compound & space group & system & measured & functional & remark & result \\
\hline
chalcopyrite CuAlSe2 & I-42d & - & band gap 2.67 eV (chalcopyrite) & revPBE & - & computed smallest direct band-gap energy E_g,dir 0.82 eV \\
L21 Co₂FeGa & - & - & saturation moment per atom 1.292 μB & r²SCANh & - & net spin moment 1.34 Bohr magnetons per atom \\
ferroelectric strontium bismuth niobate & - & - & - & r2SCAN meta-GGA & the highest of several in any direction & ω_LO(q → 0) 885 cm-1 \\
AgPd(IO₃)₃ & P1̄ & on the r2SCAN structure & - & an optimally tuned hybrid with spin-orbit coupling & - & computed smallest direct band-gap energy E_g,dir 3.96 eV \\
strontium hydroxide (Sr(OH)₂) & Pnma & - & formation enthalpy -959.4 kJ/mol (298 K) & MACE-MPA-0 (a learned potential that was trained on PBE), at its own relaxed structure and not DFT's & - & formation enthalpy -1.80 eV atom⁻¹ \\
monoclinic copper germanium sulfide & - & - & formation enthalpy -214 kJ/mol, or -0.369 eV per atom (by electromotive force measurements) & RPBE & - & formation enthalpy -0.27 eV atom⁻¹ \\
berthierite (FeSb₂S₄) & - & - & a = 11.401, b = 3.758, c = 14.148 Å (diffraction, on the paper's own axes) & vdW-DF3-opt2 & - & a 11.170 Å; unit cell dimension b 3.625 Å; c 13.556 Å \\
orthorhombic I & Cmce & - & band gap 1.3 eV & r²SCAN, corrected for spin-orbit coupling & - & computed smallest direct band-gap energy E_g,dir 1.24 eV \\
fluorite cadmium fluoride & - & - & highest zone-centre phonon 315 cm⁻¹ (300 K, Raman scattering) & B3LYP & without LO-TO splitting & ω_max(Γ) 295 cm-1 \\
eulytite (bismuth orthosilicate) & - & - & - & PBE0 & - & optical dielectric constant 3.67 \\
K₂CuNbS₄ & Fddd & on the r2SCAN+rVV10 structure & - & HISS & - & computed band-gap energy 3.36 eV \\
strontianite (strontium carbonate) & - & - & bulk modulus 59 GPa (strontianite (aragonite type), single crystal, 298 K, adiabatic, from single-crystal stiffnesses, Brillouin spectroscopy) & r²SCAN, Reuss's bound, as under hydrostatic pressure & - & K_0 62 GPa \\
sodium (Na) & Im3̄m & - & bulk modulus 6.8 GPa (isothermal) & vdW-DF3-opt2 & - & K_0 8 GPa \\
B2 rhodium aluminide & - & - & - & r2SCAN meta-GGA & - & volume 13.2 Å3/atom \\
ThOS & P4/nmm & - & - & DFT (PBE) & - & formation enthalpy -3.02 eV atom⁻¹ \\
orthorhombic perovskite terbium scandate & - & - & a = 5.723 Å (Pbnm b, on the paper's own axes) & vdW-DF3-opt2 & - & a 5.730 Å; unit cell dimension b 7.892 Å; c 5.428 Å \\
delafossite copper gallium oxide & - & - & - & LAK & - & formation enthalpy -1.59 eV atom⁻¹ \\
rutile zinc fluoride & - & on the r2SCAN+D4 structure & - & r2SCAN meta-GGA & - & optical dielectric constant 2.42 \\
DyCuGe & P6₃mc & - & - & RPBE & - & longitudinal elastic wave velocity 4.16 km s⁻¹; transverse sound velocity 2.43 km s⁻¹; Debye temperature θ_D 293 K \\
CsTi₃Bi₅ & P6/mmm & - & - & revPBE+D3 & - & a 5.729 Å; c 9.034 Å \\
dimorphite (tetraarsenic trisulfide) & Pnma & - & volume 26.28 Å³/atom (diffraction) & r²SCAN+D4 & - & volume 26.9 Å3/atom \\
zinc-blende CdTe & F-43m & - & formation enthalpy -23 kcal/mol & revPBE+D3 & - & formation enthalpy -0.29 eV atom⁻¹ \\
Sr2YbNbO6 & P21/c & - & - & DFT (PBE) & - & local spin moment on Yb 0.83 Bohr magnetons \\
wurtzite copper hydride & - & - & - & vdW-DF3-opt2 & - & modulus of elasticity in shear (isotropic) 32.9 GPa; E (polycrystalline average) 89.9 GPa; ν_iso 0.366; c11 157 GPa; c12 91.9 GPa; c13 89.4 GPa \\
hcp yttrium & - & - & shear modulus 25.8 GPa (hcp), Young's modulus 63.5 GPa (hcp, 298 K), Poisson's ratio 0.265 (derived from other measured elastic data), C11 77.9 GPa (hexagonal, single crystal, 298 K, adiabatic), C12 29 GPa, C13 21 GPa (hcp, single crystal, 300 K) & revPBE & - & modulus of elasticity in shear (isotropic) 25.7 GPa; E (polycrystalline average) 63.3 GPa; ν_iso 0.232; c11 74.7 GPa; c12 24.3 GPa; c13 19.6 GPa \\
double perovskite tricalcium tungstate & - & - & a = 5.54, b = 5.79 Å (powder XRD, on the paper's own axes) & PBE+U & - & a 5.578 Å; unit cell dimension b 5.852 Å; c 9.801 Å; lattice parameter β 124.45 degrees \\
zircon-type gadolinium vanadate & - & - & - & HSE06 hybrid DFT & - & modulus of elasticity in shear (isotropic) 49.2 GPa; E (polycrystalline average) 131 GPa; ν_iso 0.332; c11 231 GPa; c12 42.3 GPa; c13 84.7 GPa \\
yttrium orthovanadate (YVO₄) & I4₁/amd & on the r2SCAN structure & optical gap 4.0 eV (absorption edge, approximate) & HSE06 hybrid DFT & - & computed band-gap energy 4.49 eV \\
NaAsS2 & P21/c & on the r2SCAN structure & band gap 2.23 eV & G0W0@r²SCAN & - & computed band-gap energy 2.52 eV \\
triclinic silver dimolybdate & - & - & static permittivity 13.3 (ceramic, microwave, sintered at 460 C) & r2SCAN meta-GGA & - & static dielectric constant 16.7 \\
YCo₃B₂ & P6/mmm & - & a = 5.031, c = 3.036 Å (polycrystal, powder XRD) & optB86b-vdW & - & a 4.966 Å; c 3.017 Å \\
Ni₂TiIn & Fm3̄m & - & - & revPBE & - & net spin moment 0.00 Bohr magnetons per atom \\